Calculated properties

formula & space group & system & theory & remark & result & measured \\
\hline
Zr3Ir6Fe2Co & C2/m, no. 12 & - & GGA-PBEsol & - & cell parameter a 9.416 angstrom; b 5.529 angstrom; c-axis lattice parameter 6.716 angstrom; theoretical density 15.18 g/cc; ⟨d_NN⟩ 2.705 angstrom; angle between the a and c axes of the conventional cell 91.57 degrees & - \\
PdPt5Ag2 & Immm & - & r²SCAN & - & cell parameter a 5.534 angstrom; b 5.553 angstrom; c-axis lattice parameter 8.112 angstrom; theoretical density 17.29 g/cc; ⟨d_NN⟩ 2.767 angstrom; d_min(Ag–first shell) 2.767 angstrom & - \\
Sn5GeAs6 & Cm & - & r2SCAN+D3(BJ) & - & cell parameter a 16.37 angstrom; b 4.018 angstrom; c-axis lattice parameter 10.03 angstrom; theoretical density 5.680 g/cc; ⟨d_NN⟩ 2.597 angstrom; angle between the a and c axes of the conventional cell 98.70 degrees & - \\
ordered Zn0.5Hg0.5S & Pmn21, no. 31 & - & HSE & - & cell parameter a 4.011 angstrom; b 7.006 angstrom; c-axis lattice parameter 6.813 angstrom; theoretical density 5.726 g/cc; ⟨d_NN⟩ 2.402 angstrom; d_min(Zn–first shell) 2.372 angstrom & - \\
Ti3Pt3Ge2C & I-4m2, no. 119 & - & r²SCAN & - & cell parameter a 4.189 angstrom; c-axis lattice parameter 16.88 angstrom; theoretical density 9.936 g/cc; ⟨d_NN⟩ 2.487 angstrom & - \\
Ba2N2Br & C2/c, no. 15 & -2.4% uniaxial strain along [100] & r²SCAN & - & cell parameter a 15.70 angstrom; b 4.427 angstrom; c-axis lattice parameter 7.273 angstrom; theoretical density 5.112 g/cc; ⟨d_NN⟩ 2.207 angstrom; d_min(Br–first shell) 3.380 angstrom & - \\
AsOF & P-1 & - & r2SCAN+D3(BJ) & doubtful & cell parameter a 4.189 angstrom; b 4.669 angstrom; c-axis lattice parameter 5.244 angstrom & - \\
Ta5Al & Cmmm & - & r²SCAN & - & cell parameter a 4.522 angstrom; b 13.62 angstrom; c-axis lattice parameter 3.438 angstrom; theoretical density 14.62 g/cc; ⟨d_NN⟩ 2.815 angstrom; mean Ta–neighbor distance (8 nearest neighbors) 2.842 angstrom & - \\
half-Heusler ScPdSb & F-43m & - & r²SCAN & - & cell parameter a 6.348 angstrom; theoretical density 7.092 g/cc; ⟨d_NN⟩ 2.749 angstrom; d_min(Sc–first shell) 2.749 angstrom; longest Sc bond length in the first coordination shell 2.749 angstrom & - \\
KAgO2 & C2/c & +1.5% biaxial strain in the (001) plane & r²SCAN & - & cell parameter a 6.854 angstrom; b 8.641 angstrom; c-axis lattice parameter 5.792 angstrom; theoretical density 3.687 g/cc; ⟨d_NN⟩ 2.173 angstrom; d_min(K–first shell) 2.689 angstrom & - \\
CaBiO2I & Cmcm, no. 63 & - & HSE & - & cell parameter a 5.740 angstrom; b 13.43 angstrom; c-axis lattice parameter 5.645 angstrom; theoretical density 6.226 g/cc; ⟨d_NN⟩ 2.509 angstrom; mean Ca–neighbor distance (4 nearest neighbors) 2.333 angstrom & - \\
ordered Sn0.75Ge0.25O2 & P-4m2, no. 115 & +2% biaxial strain in the (110) plane & r²SCAN & - & cell parameter a 3.928 angstrom; c-axis lattice parameter 10.14 angstrom; theoretical density 5.910 g/cc; ⟨d_NN⟩ 1.988 angstrom; d_min(Sn–first shell) 2.038 angstrom; longest Sn bond length in the first coordination shell 2.121 angstrom & - \\
In2AlN3 & P3m1 & at 5 GPa & r²SCAN & - & cell parameter a 3.344 angstrom; c-axis lattice parameter 8.319 angstrom; theoretical density 6.155 g/cc; ⟨d_NN⟩ 1.999 angstrom; d_min(Al–first shell) 1.841 angstrom; longest Al bond length in the first coordination shell 2.002 angstrom & - \\
Zr8LiPdAg2 & I4/mmm, no. 139 & - & r²SCAN & - & cell parameter a 4.598 angstrom; c-axis lattice parameter 23.62 angstrom; theoretical density 7.044 g/cc; ⟨d_NN⟩ 2.982 angstrom; d_min(Zr–first shell) 2.947 angstrom; longest Zr bond length in the first coordination shell 3.251 angstrom & - \\
ZrV2S4Se2 & P-3m1, no. 164 & -0.75% biaxial strain in the (0001) plane & rVV10 & - & cell parameter a 3.481 angstrom; c-axis lattice parameter 17.67 angstrom; theoretical density 4.293 g/cc; ⟨d_NN⟩ 2.482 angstrom; d_min(V–first shell) 2.390 angstrom; longest V bond length in the first coordination shell 2.569 angstrom & - \\
copper(II) orthovanadate & P-1, no. 2 & - & HSE & - & cell parameter a 5.104 angstrom; b 5.750 angstrom; c-axis lattice parameter 6.482 angstrom; theoretical density 4.215 g/cc; ⟨d_NN⟩ 1.747 angstrom & a = 5.185, b = 5.345, c = 6.51 Å (triclinic, powder XRD, on the paper's own axes), density 4.5 g/cm³ (mcbirneyite, calculated from X-ray cell) \\
Mg4Mn4Si3Ge & I4mm & - & r²SCAN & not the ground state & cell parameter a 5.449 angstrom; c-axis lattice parameter 12.88 angstrom; theoretical density 4.114 g/cc; ⟨d_NN⟩ 2.547 angstrom; mean Si–neighbor distance (4 nearest neighbors) 2.426 angstrom & - \\
NaBiHf2O6 & R3, no. 146 & +1% uniaxial strain along [11-20] & r²SCAN & - & cell parameter a 5.700 angstrom; c-axis lattice parameter 14.26 angstrom; theoretical density 8.448 g/cc; ⟨d_NN⟩ 2.111 angstrom; d_min(Na–first shell) 2.475 angstrom; longest Na bond length in the first coordination shell 2.604 angstrom & - \\
In3PTe2 & I4/mmm, no. 139 & - & GGA-PBEsol & - & cell parameter a 4.161 angstrom; c-axis lattice parameter 18.06 angstrom; theoretical density 6.697 g/cc; ⟨d_NN⟩ 2.807 angstrom & - \\
RhNi4Al5 & P4/mmm & - & r²SCAN & - & cell parameter a 2.885 angstrom; c-axis lattice parameter 14.49 angstrom; theoretical density 6.509 g/cc; ⟨d_NN⟩ 2.494 angstrom & - \\
H2HgNCl & Pmma & +0.5% uniaxial strain along [010] & HSE06+D3 & - & cell parameter a 6.787 angstrom; b 4.407 angstrom; c-axis lattice parameter 5.062 angstrom; theoretical density 5.529 g/cc; ⟨d_NN⟩ 1.489 angstrom; d_min(Hg–first shell) 2.085 angstrom & unstrained H2HgNCl (phase not stated): density 5.38 g/cm³ (298 K) \\
ordered Al1.5In0.5S3 & Cm, no. 8 & - & r²SCAN & - & cell parameter a 12.58 angstrom; b 6.772 angstrom; c-axis lattice parameter 7.010 angstrom; theoretical density 2.514 g/cc; ⟨d_NN⟩ 2.256 angstrom; angle between the a and c axes of the conventional cell 120.8 degrees & - \\
ordered Mg0.5Hg0.5S & Cm, no. 8 & - & r²SCAN & - & cell parameter a 7.130 angstrom; b 3.799 angstrom; c-axis lattice parameter 7.159 angstrom; theoretical density 5.410 g/cc; ⟨d_NN⟩ 2.414 angstrom; angle between the a and c axes of the conventional cell 113.8 degrees & - \\
Zn6Te5S & Cm & +1% biaxial strain in the (001) plane & r2SCAN+D3(BJ) & - & cell parameter a 7.358 angstrom; b 12.74 angstrom; c-axis lattice parameter 7.368 angstrom; theoretical density 5.417 g/cc; ⟨d_NN⟩ 2.532 angstrom; d_min(Te–first shell) 2.616 angstrom & - \\